Calculations on IrGaO4 (Cmmm) with DFT (r2SCAN) yield a volume of 10.4 Å³/atom. With DFT (r2SCAN), we obtain for BaSr$_{2}$S$_{3}$ (Immm) a hole mass (harmonic mean over directions) of 0.589 m_e. With DFT (r2SCAN), we obtain for CdMg3S2Te2 (Pm) (+0.75% biaxial strain in the (001) plane) an energy relative to the unstrained cell of 0.823 meV/atom and a mean in-plane stress, positive in tension of 0.607 GPa. Calculations on SrTeSO6 (R3) with vdW-DF3-opt1 yield a volume of 20.9 Å³/atom. With DFT (PBEsol), we obtain for SrCuAs (P6$_{3}$/mmc) an energy of formation of -0.81 eV/atom. Calculations on ZnPtH6 (R-3) with rSCAN (remark: doubtful: it includes the strain energy of another functional's geometry) yield an energy of formation of 0.05 eV/atom. With DFT (r2SCAN), we obtain for cadmium oxide (Fm$\bar{3}$m) (uniaxial strain ∥ [001]: -0.8%) a lowest optical phonon at the zone centre (negative if imaginary) of 255.4 cm⁻¹. Calculations on SrSe (R3m) with PBE0 yield a volume of 31.0 Å³/atom. Experiment gives SrSe (Fm-3m) a volume of 30.23 Å³/atom (diffraction).